Calculations on wurtzite CuCl (space group P63mc) with GFN1-xTB (tight binding) yield a second-order elastic constant C33 of 87.26 GPa, a second-order elastic constant C44 of 10.57 GPa, a Hill-averaged Poisson ratio of 0.403, an aggregate compressional wave velocity VP of 4.388 km/s, a transverse sound velocity vt of the polycrystalline aggregate of 1.770 km/s and a Debye temperature ΘD from the average sound velocity of 216.6 K. Experiment gives CuCl (F-43m) a Debye temperature of 179 K. Experiment gives CuCl (zincblende, F-43m) a Poisson's ratio of 0.396 (Hill average from single-crystal stiffnesses, ultrasonic pulse), a longitudinal speed of sound of 3.512 km/s (Hill average from single-crystal stiffnesses, ultrasonic pulse) and a transverse speed of sound of 1.456 km/s (Hill average from single-crystal stiffnesses, ultrasonic pulse). Calculations on Ni3Au3Sn2 (space group #166) (+3% biaxial strain in the (10-10) plane, other dimensions held) with r2SCAN yield an average nearest-neighbour interatomic distance of 2.632 Å, a minimum first-shell coordination distance d_min of Sn of 2.539 Å and a d_max from Sn to its first coordination shell of 2.990 Å. Calculations on PdNiGeSi (space group Pmc21) (+2% biaxial strain in the (001) plane, other dimensions held) with PBE yield an average nearest-neighbour interatomic distance of 2.397 Å, a minimum first-shell coordination distance d_min of Ni of 2.379 Å and a d_max from Ni to its first coordination shell of 2.494 Å. Calculations on Hf3Zr3Al6C10 (space group #156) (at 10 GPa) with r2SCAN yield an average volume per atom of 11.5 Å^3/atom.